First-principles data

Task: estimate the AM05 result for ScAl2CNO (R-3m) (-3% uniaxial strain along [11-20]).
Answer: theoretical bandgap 0.0 eV

Q: What does HSE06 give for Ti2Sn3S4Se6 (P3m1)?
A: The theoretical bandgap is 0.5 eV.

Q: What does r2SCAN give for Cs2BaMg2S4 (C2/m)?
A: The theoretical bandgap is 3.0 eV.

Task: estimate the r2SCAN result for Sr2ZrMnO6 (Fm-3m) (remark: not the ground state).
Answer: theoretical bandgap 2.3 eV

In the lab, unstrained TiSi2 (face-centred orthorhombic, Fddd) shows a band gap of 0 eV (a metal, no gap).
Task: estimate the TASK result for C54-titanium disilicide (+2% biaxial strain in the (010) plane, other dimensions held).
Answer: theoretical bandgap 0.0 eV

Task: estimate the GW (G0W0@r2SCAN) result for Al2NP (Pmn21) (-1.5% biaxial strain in the (001) plane).
Answer: theoretical bandgap 1.4 eV

In experiments on Al0.6Ga0.4N (alloy, wurtzite, P63mc), the band gap is 4.72 eV (film, 295 K, optical transmission).
Task: estimate the rMGGAC result for Ga2Al3N5 (I4/mmm).
Answer: theoretical bandgap 3.9 eV

Q: What does HSE06 give for TlCdFBr2 (P21/m) (-1% biaxial strain in the (001) plane)?
A: The theoretical bandgap is 4.2 eV.